According to DFT (r2SCAN), Ag10NiPdSn4 (No. 42) has a volume per atom of 18 Å3/atom.

According to DFT (LDA), Ge3Si2Sn (No. 36) has a volume per atom of 23 Å3/atom.

According to DFT-PBE, GaInO3 (No. 148) has a volume per atom of 12 Å3/atom. Experimentally, GaInO3 (P63/mmc) has a volume of 11.42 Å³/atom (diffraction).

At the DFT-PBE level, ordered KTa0.5Nb0.5O3 (No. 160) shows a volume per atom of 13 Å3/atom.

At the DFT-PBEsol level, Cd2SeTe (R3m) shows a volume per atom of 31 Å3/atom.

According to PET-OMat-S (machine-learned potential), As2In3P (No. 8) has a volume per atom of 29 Å3/atom.

According to DFT-PBE, Cs2TaCl6 (I4/mmm) has a volume per atom of 33 Å3/atom. In experiments on Cs2TaCl6 (Fm-3m), the volume is 30.10 Å³/atom (200 K, diffraction).

According to PET-OMat-S+D3(BJ) (machine-learned potential), ordered ZnS0.8Te0.2 (No. 119) has a volume per atom of 21 Å3/atom.